Calculated properties

Cd2InAl3O8 in Cm, Ag substituting for Cd (site 2 of 2), 1 in 4 by HISS => calculated widest gap near the Fermi level 2.143 eV, calculated gap between filled and empty levels 2.143 eV, net spin moment of the cell 1 μB, largest spin moment on one atom 0.437 μB
K2TiWN4 in I-4, neutral K vacancy (site 1 of 2), 40-atom cell by HSE06 => calculated widest gap near the Fermi level 2.840 eV, calculated gap between filled and empty levels 0.000 eV
2H-ScCuO2 in P63/mmc, Se substituting for O, 1 in 16 by r²SCAN => calculated widest gap near the Fermi level 2.025 eV, calculated gap between filled and empty levels 2.025 eV [experiment: undoped ScCuO2 (phase not stated): optical gap = 3.3 eV]
Cd2SnO4 in C2/m, monoclinic by MGGAC => calculated widest gap near the Fermi level 1.289 eV, calculated gap between filled and empty levels 1.289 eV
alpha-UO3 in P-3m1, trigonal by HSE06 => calculated widest gap near the Fermi level 3.071 eV, calculated gap between filled and empty levels 3.071 eV [experiment: UO3 (P-3m1): band gap = 2.26 eV (film, UV-vis spectroscopy)]
GaI2 in Cm, monoclinic, substitutional Br impurity at the I site (site 3 of 3), 1 in 16 by B1WC => calculated widest gap near the Fermi level 3.196 eV, calculated gap between filled and empty levels 3.196 eV
InGa3S4 in R3m by r2SCAN-L => calculated widest gap near the Fermi level 1.505 eV, calculated gap between filled and empty levels 1.505 eV
Cs2RbAsF6 in Fm-3m, cubic, substitutional Pb impurity at the As site, 1 in 4 by HSE06 => calculated widest gap near the Fermi level 3.546 eV, calculated gap between filled and empty levels 1.263 eV, net spin moment of the cell 1 μB, largest spin moment on one atom 0.253 μB
W2Mo2Se5Te3 in Pm, neutral Mo-on-W antisite (next to 5 Se and 1 Te), 24-atom cell by HSE06 => calculated widest gap near the Fermi level 1.271 eV, calculated gap between filled and empty levels 1.271 eV
1T-HfS2, substitutional Gd impurity at the Hf site, 1 in 9 by optB88-vdW+U => calculated widest gap near the Fermi level 1.065 eV, calculated gap between filled and empty levels 0.000 eV [experiment: HfS2 (P-3m1): band gap = 1.96 eV (n-type)]
InGaAs2 in Pmm2, orthorhombic, substitutional P impurity at the As site (next to 3 Ga and 1 In), 1 in 12 by HSE12s => calculated widest gap near the Fermi level 0.792 eV, calculated gap between filled and empty levels 0.792 eV [experiment: Ga0.5In0.5As (alloy, F-43m): band gap = 0.72 eV (polycrystal, 300 K, direct, n = 5e16 to 2.5e18 cm-3, photoconductivity)]
La3CrAlS7 in P6_3, hexagonal, substitutional Cl impurity at the S site (site 1 of 3), 1 in 14 by HISS => calculated widest gap near the Fermi level 0.659 eV, net spin moment of the cell 9 μB, largest spin moment on one atom 4.004 μB